With r²SCAN+U, we obtain for Na₃SrCrW₂ReO₁₂ (P1, #1) a magnetic moment per atom of 0.0 Bohr magnetons per atom.

With r²SCAN+rVV10, we obtain for LaRuF₇ (P2₁/c, #14) (remark: the magnetic order is undecided) a maximum local magnetic moment of 1.15 μB, a μ_0M_s of 0.00 T and a min(E_non-FM) − EFM of 0.0 meV per magnetic atom.

Calculations on the (001) surface plane of NaInSnO₄ (P4₁22, #91) with DFT (r2SCAN) yield a γ_surf of 1.0 J m⁻².

Calculations on Li2TaO3 (Pmc21) with DFT (r2SCAN) yield a ΔEf of -2.6 eV per atom.

With DFT (r2SCAN), we obtain for Sc2Mn5 (C2) a V/N of 17 Å3/atom.

With r²SCAN+U, we obtain for Ba2NiPdO5 (P-1) a density ρ of 5.96 g cm⁻³ and an energy above the lowest-energy combination of other phases of 36 meV/atom.

With r²SCAN+rVV10, we obtain for Mg₂Cr₂S₅ (C2/m, #12) (remark: the magnetic order is undecided) a maximum local magnetic moment of 2.79 μB, a μ_0M_s of 0.37 T and a min(E_non-FM) − EFM of 0.0 meV per magnetic atom.

Experimentally, Nb3Si (P42/n) has a volume of 16.95 Å³/atom (diffraction). With DFT (r2SCAN), we obtain for Ti3P-type Nb₃Si a V/N of 17 Å3/atom.